Computed values

With optB88-vdW, we obtain for vanadium mononitride (P-6m2) (on the lattice of WN) (remark: without LO-TO splitting) a highest phonon wavenumber at q = 0 (without LO–TO splitting) of 417 1/cm.
With MACE-MPA-0 (machine-learned potential), we obtain for α-tungsten semicarbide (P-3m1) (+1.6% biaxial strain in the (0001) plane, other dimensions held) (remark: without LO-TO splitting) a highest phonon wavenumber at q = 0 (without LO–TO splitting) of 454 1/cm.
With PBEsol, we obtain for ordered AlAs0.5Sb0.5 (P3m1) (remark: without LO-TO splitting) a highest phonon wavenumber at q = 0 (without LO–TO splitting) of 367 1/cm.
Calculations on NiAs-type platinum monobismuthide with PBEsol (remark: without LO-TO splitting) yield a highest phonon wavenumber at q = 0 (without LO–TO splitting) of 172 1/cm.
Calculations on CeMg (Pm-3m) (+1.6% uniaxial strain along [001]) with PW91 (remark: without LO-TO splitting) yield a highest phonon wavenumber at q = 0 (without LO–TO splitting) of 214 1/cm.
With PET-OMat-S (machine-learned potential), we obtain for Ti3W3Al2C4 (P-3m1) (remark: without LO-TO splitting) a highest phonon wavenumber at q = 0 (without LO–TO splitting) of 672 1/cm.
Calculations on Ni2Ge3 (P-3m1) with PET-OMat-S (machine-learned potential) (remark: without LO-TO splitting) yield a highest phonon wavenumber at q = 0 (without LO–TO splitting) of 221 1/cm.
As measured, PbTe (Fm-3m) has a highest zone-centre phonon of 31.7 cm⁻¹ (a transverse optical mode, at 300 K). Calculations on lead(II) telluride (P63/mmc) with LDA (remark: without LO-TO splitting) yield a highest phonon wavenumber at q = 0 (without LO–TO splitting) of 111 1/cm.
Calculations on ordered Hf0.5Zr0.5S2 (I-4m2) with PBEsol (remark: without LO-TO splitting) yield a highest phonon wavenumber at q = 0 (without LO–TO splitting) of 329 1/cm.
With LDA, we obtain for ordered Cd0.75Zn0.25Se (Pm) (remark: without LO-TO splitting) a highest phonon wavenumber at q = 0 (without LO–TO splitting) of 218 1/cm.
In the lab, Pb0.5Sn0.5Te (alloy, cubic rocksalt, Fm-3m) shows a highest zone-centre phonon of 41.13 cm⁻¹ (300 K, inelastic neutron scattering). Calculations on PbSnTe2 (R-3m) with CHGNet 0.3.0 (machine-learned potential) (remark: without LO-TO splitting) yield a highest phonon wavenumber at q = 0 (without LO–TO splitting) of 100 1/cm.
Calculations on WMo2Si6 (C222) (-3% uniaxial strain along [010]) with PBEsol (remark: without LO-TO splitting) yield a highest phonon wavenumber at q = 0 (without LO–TO splitting) of 440 1/cm.
Calculations on CsAgF2 (P4/mmm) with PBEsol (remark: without LO-TO splitting) yield a highest phonon wavenumber at q = 0 (without LO–TO splitting) of 289 1/cm.
In the lab, Al2O3 (corundum, R-3c) at ambient pressure shows a highest zone-centre phonon of 751 cm⁻¹ (ceramic, Raman backscattering). With rigid-ion Morse (force field), we obtain for α-aluminium oxide (R-3c) (at 5 GPa) (remark: without LO-TO splitting) a highest phonon wavenumber at q = 0 (without LO–TO splitting) of 945 1/cm.
With PBE, we obtain for GaAlSb2 (P-4m2) (remark: without LO-TO splitting) a highest phonon wavenumber at q = 0 (without LO–TO splitting) of 313 1/cm.
Experimentally, ZrTiO4 (zirconium titanate, Zr/Ti disordered, Pbcn) at ambient pressure has a highest zone-centre phonon of 790 cm⁻¹ (powder, Raman spectroscopy). Calculations on ZrTiO4 (P-4m2) (at 3 GPa) with rigid-ion Morse (force field) (remark: without LO-TO splitting) yield a highest phonon wavenumber at q = 0 (without LO–TO splitting) of 936 1/cm.
Measurements on Si0.5Ge0.5 (diamond-type random alloy, Fd-3m) find a highest zone-centre phonon of 490 cm⁻¹ (film, 300 K, Raman scattering). With GFN1-xTB (tight binding), we obtain for SiGe (R-3m) (+2% uniaxial strain along [11-20], other dimensions held) (remark: without LO-TO splitting) a highest phonon wavenumber at q = 0 (without LO–TO splitting) of 379 1/cm.
With PET-OMat-S (machine-learned potential), we obtain for GaAlAsSb (R3m) (+1% biaxial strain in the (0001) plane) (remark: without LO-TO splitting) a highest phonon wavenumber at q = 0 (without LO–TO splitting) of 343 1/cm.
With PBEsol, we obtain for InGaAl2O6 (R3) (remark: without LO-TO splitting) a highest phonon wavenumber at q = 0 (without LO–TO splitting) of 685 1/cm.
With MACE-MPA-0 (machine-learned potential), we obtain for Mn3AsC (Pm-3m) (remark: not the ground state; without LO-TO splitting) a highest phonon wavenumber at q = 0 (without LO–TO splitting) of 555 1/cm.
With PBEsol, we obtain for NbWAl (P-6m2) (remark: without LO-TO splitting) a highest phonon wavenumber at q = 0 (without LO–TO splitting) of 261 1/cm.
Calculations on MgAg3 (P63/mmc) with PBE (remark: without LO-TO splitting) yield a highest phonon wavenumber at q = 0 (without LO–TO splitting) of 211 1/cm.
With MACE-MPA-0 (machine-learned potential), we obtain for hexagonal delafossite copper scandium oxide (remark: without LO-TO splitting) a highest phonon wavenumber at q = 0 (without LO–TO splitting) of 720 1/cm.
With PBEsol, we obtain for TaZrCN (P3m1) (remark: without LO-TO splitting) a highest phonon wavenumber at q = 0 (without LO–TO splitting) of 654 1/cm.